First-principles data

Crystal & Space group & Case & Theory & Remark & Result & experimental value \\
\hline
InIBr & C2/c & - & r2SCAN+rVV10 & - & computed band-gap energy 1.94 eV & - \\
Cs2NaI7 & I4/mmm & - & r2SCAN+rVV10 & - & volume per atom 47.9 A^3/atom & - \\
YFeC & P4/mmm & - & DFT (r2SCAN) & - & volume per atom 15.8 A^3/atom & - \\
Be2FeN2 & P-3m1 & - & DFT (r2SCAN) & - & total magnetic moment per atom 0.00 Bohr magnetons per atom & - \\
Mn3Al4Cr2O12 & I41/amd & - & r2SCAN+U & - & density ρ 4.43 g/cm^3; energy relative to competing phases 1 meV/atom & - \\
SrNi3Zn5 & Cmcm & ISPIN = 1 & r2SCAN+rVV10 & - & volume per atom 16.0 A^3/atom & - \\
Pb3Nb4O13 & R3m & - & DFT (r2SCAN) & - & density ρ 6.66 g/cm^3; energy relative to competing phases 9 meV/atom; cohesive energy 6.03 eV atom⁻¹ & - \\
vacancy-ordered double perovskite Cs2SnCl6 & Fm-3m & - & G0W0 with the Bethe-Salpeter equation (from r2SCAN) & - & computed G0W0+BSE optical gap 4.28 eV; lowest direct exciton energy (G0W0+BSE) 4.28 eV; computed exciton binding energy included in the optical gap 1.19 eV & band gap 3.9 eV (vacancy-ordered double perovskite) \\
ZnTiN2 & P3m1 & - & hybrid DFT (HSE06) & - & total magnetic moment per atom 0.00 Bohr magnetons per atom & - \\
Ca3Fe2O5Br2 & I4/mmm & - & r2SCAN+rVV10 & - & total magnetic moment per atom 0.00 Bohr magnetons per atom & - \\
Tl2Ca2Se3 & R-3m & - & DFT-PBE & - & formation energy per atom -1.31 eV atom⁻¹ & - \\
Cs2TlBiSb2 & Cmcm & - & r2SCAN+rVV10 & - & formation energy per atom -0.42 eV atom⁻¹ & - \\
ZrVCrTl & F-43m & - & r2SCAN+rVV10 & - & formation energy per atom -0.05 eV atom⁻¹ & - \\
NiMn3Fe4O12 & R32 & - & r2SCAN+U & - & density ρ 5.30 g/cm^3; energy relative to competing phases 45 meV/atom & - \\
La2Ga2I & P63/mmc & - & DFT-PBE & - & total magnetic moment per atom 0.00 Bohr magnetons per atom & - \\
SnVO(PO4) & P-1 & - & r2SCAN+U & the magnetic order is undecided & total magnetic moment per atom 0.00 Bohr magnetons per atom & - \\
CsCuTiF7 & Cmcm & - & r2SCAN+U & - & maximum on-site magnetic moment 0.73 μB; magnetization 0.00 T; energy of the lowest non-ferromagnetic order relative to the ferromagnetic state -76 meV per magnetic atom & - \\
CuTe2Br & P21/c & - & r2SCAN+D4 & - & energy required to release solid Br 0.83 eV atom⁻¹; weight loss as bromine in the first decomposition step 20.0 % & - \\
CaEuS2 & R-3m & - & r2SCAN+rVV10 & the magnetic order is undecided & maximum on-site magnetic moment 6.78 μB; magnetization 0.85 T; modulus of the electron spin polarization P(E_F) 94 %; energy of the lowest non-ferromagnetic order relative to the ferromagnetic state 4 meV per magnetic atom & - \\
URuB & Pnma & ISPIN = 1 & DFT (r2SCAN) & - & formation energy per atom -0.26 eV atom⁻¹ & - \\
Na2C2 & P63/mmc & - & DFT (r2SCAN) & - & total magnetic moment per atom 0.00 Bohr magnetons per atom & - \\
Cs2Mn3S4 & C222 & - & DFT (r2SCAN) & - & volume per atom 26.3 A^3/atom & Cs2Mn3S4 (Ibam): volume 26.86 Å³/atom (diffraction) \\
Na2Pt3Tl2 & P6/mmm & - & DFT (r2SCAN) & - & volume per atom 18.9 A^3/atom & - \\
Mn2Rh4AlSi & P4/mmm & pair: Al Mn & PET-OMATPES, in a cluster expansion on structures that the potential relaxed and DFT didn't & - & critical temperature for disordering predicted by a machine-learned interatomic potential's cluster expansion 1794 K; proportion of antisites at 1000 K predicted by a cluster expansion of machine learning interatomic potential energies 5.8 %; E_ord (MLIP-CE) 35 meV/atom & - \\
Cu2ZnS2 & I-42d & - & r2SCAN+rVV10 & - & density ρ 4.61 g/cm^3; cohesive energy 3.61 eV atom⁻¹ & - \\
β-NiGa & - & - & DFT-PBE & - & bulk elastic modulus 154 GPa & - \\
MgAl2S4 & I-4 & - & DFT (r2SCAN) & - & computed smallest valence-to-conduction band separation at the same k-point 3.96 eV & MgAl2S4 (Pnma): band gap 4.33 eV (single crystal, 13 K, optical absorption) \\
Cs2LiMoCl6 & P-3m1 & - & r2SCAN+U+rVV10 & - & total magnetic moment per atom 0.00 Bohr magnetons per atom & - \\
La2RhSi3 & P6/mmm & - & DFT (r2SCAN) & - & volume per atom 21.7 A^3/atom & - \\
ScTiAs2 & R-3m & - & DFT (r2SCAN) & - & formation energy per atom -1.27 eV atom⁻¹ & - \\
Ca2YCuS4 & C2/m & - & DFT (r2SCAN) & - & formation energy per atom -2.00 eV atom⁻¹ & - \\
Mn5SiB2 & I4/mcm & - & DFT-PBE & - & density ρ 6.79 g/cm^3; energy relative to competing phases 12 meV/atom; cohesive energy 4.97 eV atom⁻¹; density of states at the Fermi level 0.90 per eV per atom & - \\